{"formula": "AuBi3", "sg": "P4/mmm, #123", "xc": "PBE+D3(BJ)", "density of states within about 0.2 eV of the Fermi energy [states/eV per atom]": 0.469, "average band velocity magnitude at EF [10⁵ m/s]": 10.86}
{"formula": "Mo2SbS2", "sg": "P21/m, #11", "case": "biaxially strained by -3% in the (001) plane", "xc": "PBEsol", "V/N [Å³ per atom]": 18, "lab value": "unstrained Mo2SbS2 (P21/m): volume 18.68 Å³/atom (diffraction)"}
{"formula": "Ca3PBi", "sg": "P-6m2, #187", "xc": "r2SCAN", "E_f [eV atom⁻¹]": -0.9}
{"formula": "Pb2Si", "sg": "Imm2, #44", "case": "pressurized to 4 GPa", "xc": "PBEsol", "cell length a [Å]": 4.347, "unit-cell edge length b [Å]": 13.23, "unit cell dimension c [Å]": 6.346, "calculated density [g/cm3]": 8.054, "mean NN distance [Å]": 2.655, "⟨dNN⟩ (Pb site, 4-fold coordination) [Å]": 2.757}
{"formula": "PbGeSi2O8", "sg": "Pm", "xc": "PET-OMAD-S+D3(BJ) (machine-learned potential)", "remark": "without LO-TO splitting", "ω_max(Γ) [cm-1]": 880}
{"formula": "Ge2Ga2Te5", "sg": "P-3m1, #164", "case": "biaxially strained by +2.4% in the (0001) plane", "xc": "rVV10", "remark": "doubtful: the k-mesh, or the interpolation on it, may be too coarse", "density of states within about 0.2 eV of the Fermi energy [states/eV per atom]": 0.471}
{"formula": "GaSn3", "sg": "Fm-3m, #225", "case": "pressurized to 1.5 GPa", "xc": "PBEsol", "density of states within about 0.2 eV of the Fermi energy [states/eV per atom]": 0.574}
{"formula": "carborundum (SiC)", "sg": "Cm, #8", "xc": "LDA", "V/N [Å³ per atom]": 10, "lab value": "SiC (R3m): volume 10.35 Å³/atom (diffraction)"}
{"formula": "diantimony triselenide (Sb2Se3)", "sg": "Pnnm, #58", "xc": "SevenNet-0+D3(BJ) (machine-learned potential)", "E_f [eV atom⁻¹]": -0.3, "lab value": "Sb2Se3 (Pnma): formation enthalpy -127.7 kJ/mol, or -0.2647 eV/atom (298 K)"}
{"formula": "CoCu", "sg": "P63/mmc, #194", "case": "biaxially strained by +1% in the (0001) plane", "xc": "MEAM (force field)", "V/N [Å³ per atom]": 12}
{"formula": "ordered W0.75Mo0.25", "sg": "P2/m, #10", "case": "-1.5% [100] uniaxial strain", "xc": "PBEsol", "density of states within about 0.2 eV of the Fermi energy [states/eV per atom]": 0.499, "axial stress under uniaxial loading (tensile positive) [GPa]": -5.721}
{"formula": "NbSn3S8", "case": "two-dimensional (2D) nanosheet, -0.5% equibiaxial in-plane strain", "xc": "PBE", "work function φ [eV]": 5.9}
{"formula": "TaNbWC3", "sg": "P3m1, #156", "xc": "SCAN", "density of states within about 0.2 eV of the Fermi energy [states/eV per atom]": 0.391}
{"formula": "TiW2NbC4", "sg": "Pmm2, #25", "case": "pressurized to 15 GPa", "xc": "r2SCAN", "cell length a [Å]": 2.924, "unit-cell edge length b [Å]": 5.570, "unit cell dimension c [Å]": 5.090, "calculated density [g/cm3]": 11.15, "mean NN distance [Å]": 2.161, "shortest Nb nearest-neighbour distance [Å]": 2.213}
{"formula": "LiPt3", "sg": "Pm-3m", "xc": "r2SCAN", "density of states within about 0.2 eV of the Fermi energy [states/eV per atom]": 0.563, "average band velocity magnitude at EF [10⁵ m/s]": 5.245}
{"formula": "Hf2Au", "sg": "I4/mmm, #139", "case": "under biaxial strain of +1.5% in the (001) plane, other dimensions fixed", "xc": "PET-MAD-S 1.6 (machine-learned potential)", "remark": "without LO-TO splitting", "ω_max(Γ) [cm-1]": 150}